Calculated properties

Bi2Ge3Te6 (space group R3m), (0001) plane strained biaxially by -1.6% by rev-vdW-DF2 → volume per atom 30.3 Å³/atom [expt.: unstrained Bi2Ge3Te6 (R3m): volume 28.37 Å³/atom (diffraction)]